Calculated properties

Si (space group P21/m), at 6 gigapascals; r2SCAN meta-GGA; a-axis lattice constant 6.029 angstrom; lattice parameter b 3.770 angstrom; lattice parameter c 8.896 angstrom; mass density 2.393 g/cm3; average nearest-neighbor distance ⟨dNN⟩ 2.294 angstrom; d_min(Si–first shell) 2.248 angstrom [experiment: Si (cubic, Fd-3m) at ambient pressure: density 2.33 g/cm³ (298 K)]
AgSb3 (space group P4/mmm); WC; theoretical electronic band gap 0.00 eV
W2Al (space group I4/mcm); PET-MAD-S 1.6 (machine-learned potential) (remark: without LO-TO splitting); highest-frequency Γ mode without LO–TO splitting 553 1/cm
cinnabar HgTe; DFT (PBEsol); V/N 30.0 A^3/atom [experiment: HgTe (F-43m): volume 33.85 Å³/atom (diffraction)]
KTlSeS (space group Ima2), under uniaxial strain of +1.5% in the [010] direction; DFT (PBEsol) (remark: doubtful); low-frequency dielectric constant 12.6
BaSiN2 (space group I-42d), biaxially strained by +2.4% in the (110) plane, cell otherwise fixed; DFT (PBEsol); lowest optical-branch frequency at the BZ center (negative for an imaginary mode) 70.46 1/cm; mean high-frequency relative permittivity 6.216; orientationally averaged refractive index in the long-wavelength limit 2.493
Ga2Al2PSb3 (space group Amm2); r2SCAN meta-GGA; V/N 26.8 A^3/atom
Ba4SbP (space group Cmcm); r2SCAN meta-GGA; highest Γ-point phonon frequency of the simulation cell 174.8 1/cm
Sr2P (space group Pnnm); HSE06 hybrid DFT; V/N 39.1 A^3/atom
Cr2TiNbHf2N6 (space group C2); PET-OMat-S (machine-learned potential); V/N 10.4 A^3/atom
Au3Ag2 (space group C2/m), +1.2% biaxial strain in the (001) plane; HSE06 hybrid DFT; theoretical electronic band gap 0.00 eV
Hg2AgInSe4 (space group I-42m); DFT (PBEsol) (remark: without LO-TO splitting); highest-frequency Γ mode without LO–TO splitting 198 1/cm